First-principles data

## rhombohedral Mg$_2$Ag$_2$CO (R3m, No. 160)
MACE-MPA-0 (machine-learned potential) results
remark: without LO-TO splitting
highest Γ-point phonon frequency: 440 1/cm

## orthorhombic GaInScN$_3$ (Imm2, No. 44), +1.2% biaxial strain parallel to (001)
GGA-PBEsol results
remark: without LO-TO splitting
highest Γ-point phonon frequency: 619 1/cm

## orthorhombic Sn$_6$Fe$_3$Mo$_3$Zr (Cmm2, No. 35)
PET-OMat-S (machine-learned potential) results
remark: without LO-TO splitting
highest Γ-point phonon frequency: 260 1/cm

## GeSi3 (R3m)
Tersoff (force field) results
remark: without LO-TO splitting
highest Γ-point phonon frequency: 518 1/cm
observed: Si0.75Ge0.25 (diamond-type random alloy, Fd-3m): highest zone-centre phonon 502 cm⁻¹ (film, 300 K, Raman scattering)

## 3C-SiC (F-43m), -0.5% biaxial strain in the (111) plane
PET-OMat-S (machine-learned potential) results
remark: without LO-TO splitting
highest Γ-point phonon frequency: 788 1/cm
observed: unstrained SiC (3C (zinc blende), F-43m): highest zone-centre phonon 797.5 cm⁻¹ (292 K, FTIR reflectance)

## trigonal SbGa$_5$As$_6$ (P31m, No. 157)
PET-MAD-S 1.6 (machine-learned potential) results
remark: without LO-TO splitting
highest Γ-point phonon frequency: 253 1/cm

## orthorhombic NiFe$_7$ (Cmmm, No. 65)
MACE-MPA-0 (machine-learned potential) results
remark: without LO-TO splitting
highest Γ-point phonon frequency: 254 1/cm

## trigonal CoCl$_3$ (P3$_2$12, No. 153), at the lattice parameters of CrCl$_3$
rVV10 results
remark: without LO-TO splitting
highest Γ-point phonon frequency: 334 1/cm